DFT results

AuF$_{2}$ (Cmce, #64) by r2SCAN+D3(BJ) => lattice parameter a 5.948 Å, length of lattice vector b 5.888 Å, lattice parameter c 5.201 Å, crystallographic density D$_{x}$ 8.566 g/cm3, mean nearest-neighbour (NN) spacing 2.088 Å
TlLaSeTe (P$\bar{6}$m2, #187) by HSE06 hybrid DFT => lattice parameter a 4.509 Å, lattice parameter c 16.00 Å, crystallographic density D$_{x}$ 6.481 g/cm3, mean nearest-neighbour (NN) spacing 3.186 Å, minimum first-shell coordination distance d$_{min}$ of Se 3.033 Å, longest Se bond length in the first coordination shell 3.422 Å
Ti3Mo4 (I4/mmm), at 5 GPa by r2SCAN meta-GGA => lattice parameter a 3.118 Å, lattice parameter c 22.40 Å, crystallographic density D$_{x}$ 8.043 g/cm3, mean nearest-neighbour (NN) spacing 2.684 Å, minimum first-shell coordination distance d$_{min}$ of Mo 2.660 Å, longest Mo bond length in the first coordination shell 3.276 Å
Ir$_{2}$Cd$_{2}$RbKCl$_{12}$ (C2, #5), +1% uniaxial strain along [100] by r2SCAN meta-GGA => lattice parameter a 15.66 Å, length of lattice vector b 11.32 Å, lattice parameter c 6.524 Å, crystallographic density D$_{x}$ 3.673 g/cm3, mean nearest-neighbour (NN) spacing 2.484 Å, minimum first-shell coordination distance d$_{min}$ of Rb 3.222 Å
Ni$_{8}$Zr (I4/mmm, #139), spins alternating (001) planes by r2SCAN meta-GGA => lattice parameter a 7.598 Å, lattice parameter c 3.589 Å, crystallographic density D$_{x}$ 8.989 g/cm3, mean nearest-neighbour (NN) spacing 2.440 Å
MnCs$_{2}$F$_{4}$ (I4/mmm, #139) by HSE06 hybrid DFT => lattice parameter a 4.367 Å, lattice parameter c 14.80 Å, crystallographic density D$_{x}$ 4.669 g/cm3, mean nearest-neighbour (NN) spacing 2.401 Å [experimental value: a = 4.31, c = 14.63 Å (tetragonal, high-temperature form, X-ray powder diffraction)]
Al$_{6}$Ni$_{4}$CoIr (I4mm, #107) by r2SCAN meta-GGA => lattice parameter a 4.032 Å, lattice parameter c 17.72 Å, crystallographic density D$_{x}$ 7.466 g/cm3, mean nearest-neighbour (NN) spacing 2.468 Å
ZnS (P63mc), at 10 GPa by r2SCAN meta-GGA => lattice parameter a 3.682 Å, lattice parameter c 48.14 Å, crystallographic density D$_{x}$ 4.580 g/cm3, mean nearest-neighbour (NN) spacing 2.255 Å, minimum first-shell coordination distance d$_{min}$ of Zn 2.254 Å, longest Zn bond length in the first coordination shell 2.259 Å [experimental value: ZnS (16-layer polytype, P63mc) at ambient pressure: a = 3.82, c = 50.08 Å (diffraction); ZnS (phase not stated) at ambient pressure: density 4 g/cm³]
Co3Ni (P-6m2), +1% biaxial strain in the (0001) plane by DFT (PBEsol) => lattice parameter a 2.487 Å, lattice parameter c 7.926 Å, crystallographic density D$_{x}$ 9.212 g/cm3, mean nearest-neighbour (NN) spacing 2.444 Å, minimum first-shell coordination distance d$_{min}$ of Ni 2.454 Å, longest Ni bond length in the first coordination shell 2.487 Å
W$_{2}$Ca$_{2}$N$_{5}$ (C2/m, #12) by r2SCAN meta-GGA => lattice parameter a 12.36 Å, length of lattice vector b 3.700 Å, lattice parameter c 5.855 Å, crystallographic density D$_{x}$ 6.524 g/cm3, mean nearest-neighbour (NN) spacing 1.974 Å, β angle of the conventional unit cell 99.97 degrees
Zn$_{6}$NiMn (I4/mmm, #139), at 12 GPa by r2SCAN meta-GGA => lattice parameter a 5.220 Å, lattice parameter c 7.127 Å, crystallographic density D$_{x}$ 8.650 g/cm3, mean nearest-neighbour (NN) spacing 2.565 Å, minimum first-shell coordination distance d$_{min}$ of Zn 2.565 Å, longest Zn bond length in the first coordination shell 2.610 Å
PtPdFe$_{2}$Te$_{8}$ (C2/m, #12) by DFT (PBEsol) => lattice parameter a 10.59 Å, length of lattice vector b 7.684 Å, lattice parameter c 8.517 Å, crystallographic density D$_{x}$ 8.650 g/cm3, mean nearest-neighbour (NN) spacing 2.556 Å, β angle of the conventional unit cell 127.4 degrees
NaLi2InF6 (R3) by r2SCAN meta-GGA => lattice parameter a 5.272 Å, lattice parameter c 14.25 Å, crystallographic density D$_{x}$ 3.859 g/cm3, mean nearest-neighbour (NN) spacing 1.969 Å
Pt$_{5}$S$_{8}$Se$_{2}$ (P$\bar{3}$m1, #164), at 1.5 GPa by HSE06+D3 => lattice parameter a 3.567 Å, lattice parameter c 24.45 Å, crystallographic density D$_{x}$ 8.564 g/cm3, mean nearest-neighbour (NN) spacing 2.392 Å, minimum first-shell coordination distance d$_{min}$ of Pt 2.374 Å, longest Pt bond length in the first coordination shell 2.464 Å
InAgTe$_{2}$ (P3m1, #156), -1.6% biaxial strain in the (0001) plane by DFT (PBEsol) => lattice parameter a 4.486 Å, lattice parameter c 7.482 Å, crystallographic density D$_{x}$ 6.087 g/cm3, mean nearest-neighbour (NN) spacing 2.721 Å, minimum first-shell coordination distance d$_{min}$ of Te 2.675 Å, longest Te bond length in the first coordination shell 2.888 Å [experimental value: unstrained InAgTe2 (chalcopyrite, I-42d): density 6.12 g/cm³ (X-ray)]
CaO$_{2}$ (Pna2$_{1}$, #33) by HSE06 hybrid DFT => lattice parameter a 7.098 Å, length of lattice vector b 3.600 Å, lattice parameter c 5.899 Å, crystallographic density D$_{x}$ 3.176 g/cm3, mean nearest-neighbour (NN) spacing 1.776 Å [experimental value: a = 7.103, b = 3.594, c = 5.926 Å (synchrotron powder X-ray diffraction, on the paper's own axes); CaO2 (I4/mmm): density 3.23 g/cm³]
CO2 (P42/mnm), at 1 GPa by HSE06+D3 (remark: doubtful: two programs disagree under rVV10) => lattice parameter a 4.187 Å, volume strain ε$_{V}$ -9.242 %
W$_{6}$NbTa (P4/mmm, #123), +3% biaxial strain in the (001) plane by r2SCAN meta-GGA => lattice parameter a 4.663 Å, lattice parameter c 6.254 Å, crystallographic density D$_{x}$ 16.82 g/cm3, mean nearest-neighbour (NN) spacing 2.807 Å, minimum first-shell coordination distance d$_{min}$ of W 2.806 Å, longest W bond length in the first coordination shell 2.808 Å
POCl$_{3}$ (Pmn2$_{1}$, #31), at 4.5 GPa by HSE06+D3 => lattice parameter a 8.861 Å, length of lattice vector b 5.548 Å, lattice parameter c 4.403 Å, crystallographic density D$_{x}$ 2.352 g/cm3, mean nearest-neighbour (NN) spacing 1.757 Å, minimum first-shell coordination distance d$_{min}$ of P 1.451 Å
VHfSb (I4/mmm, #139) by r2SCAN meta-GGA => lattice parameter a 4.044 Å, lattice parameter c 14.07 Å, crystallographic density D$_{x}$ 10.14 g/cm3, mean nearest-neighbour (NN) spacing 2.802 Å, minimum first-shell coordination distance d$_{min}$ of Sb 2.763 Å, longest Sb bond length in the first coordination shell 2.924 Å
MgMnMo2O8 (P2), +0.5% biaxial strain in the (010) plane by HSE06 hybrid DFT => lattice parameter a 4.775 Å, length of lattice vector b 5.714 Å, lattice parameter c 4.935 Å, crystallographic density D$_{x}$ 4.922 g/cm3, mean nearest-neighbour (NN) spacing 1.853 Å, minimum first-shell coordination distance d$_{min}$ of O 1.764 Å
Al$_{4}$Fe$_{2}$Mn (R$\bar{3}$m, #166), at 5 GPa by DFT (PBEsol) (remark: doubtful) => lattice parameter a 4.099 Å, lattice parameter c 18.36 Å, crystallographic density D$_{x}$ 5.120 g/cm3, mean nearest-neighbour (NN) spacing 2.405 Å, minimum first-shell coordination distance d$_{min}$ of Mn 2.477 Å, longest Mn bond length in the first coordination shell 2.662 Å
Cu$_{3}$Ni$_{2}$Co$_{2}$ (Imm2, #44), -0.5% uniaxial strain along [001] by r2SCAN meta-GGA => lattice parameter a 2.469 Å, length of lattice vector b 3.657 Å, lattice parameter c 17.07 Å, crystallographic density D$_{x}$ 9.179 g/cm3, mean nearest-neighbour (NN) spacing 2.429 Å, minimum first-shell coordination distance d$_{min}$ of Cu 2.414 Å
Cs3Rb2CuBiSb (R3m), at 2 GPa by HSE06 hybrid DFT => lattice parameter a 6.177 Å, lattice parameter c 28.50 Å, crystallographic density D$_{x}$ 5.099 g/cm3, mean nearest-neighbour (NN) spacing 3.238 Å, minimum first-shell coordination distance d$_{min}$ of Bi 2.562 Å, longest Bi bond length in the first coordination shell 2.562 Å